Q: What does r²SCAN give for BaYCoMnO5 (Pm)?
A: The site moments (Co) is -2.17 μB and the site moments (Mn) is 3.39 μB.

Task: estimate the r2SCAN+rVV10 result for EuTc2O8 (P-3m1).
Answer: site moments (Eu) 6.43 μB and site moments (Tc) 0.09 μB

Task: estimate the r²SCAN result for Ruddlesden-Popper bilayer calcium ruthenate.
Answer: site moments (Ru) 1.13 μB
Experiment gives it an ordered moment of 1.8 μB (orthorhombic double-layered perovskite, AF-b phase, single crystal, for Ru, 3.5 K, magnetic neutron diffraction).

Task: estimate the r2SCAN+U result for brownmillerite-type Ca2MnAlO5.
Answer: site moments (Mn) 3.36 μB

Task: estimate the r²SCAN result for CaLaTi2O6 (Pmn21).
Answer: site moments (Ti) 0.32 μB

Q: What does r²SCAN give for Fe3PtN (Pm-3m)?
A: The site moments (Fe) is 2.66 μB, the site moments (Pt) is 0.43 μB and the site moments (N) is 0.04 μB.

Task: estimate the r²SCAN result for La2NiRuO6 (P21/c).
Answer: site moments (Ni) 1.57 μB and site moments (Ru) -1.07 μB

Task: estimate the r2SCAN+U result for Ca3Ni2O7 (Cmc21).
Answer: site moments (Ni) 0.61 μB

Task: estimate the r²SCAN result for LaCo4Zn (P-6m2).
Answer: site moments (La) -0.26 μB and site moments (Zn) -0.06 μB

Q: What does r2SCAN+U+rVV10 give for MnIrCl6 (C2)?
A: The site moments (Mn) is 4.33 μB and the site moments (Ir) is -0.37 μB.

Task: estimate the r²SCAN result for GaCrTaO6 (P42nm).
Answer: site moments (Cr) 1.72 μB

Q: What does r2SCAN+U+rVV10 give for LiVI4 (P-1)?
A: The site moments (V) is 2.05 μB.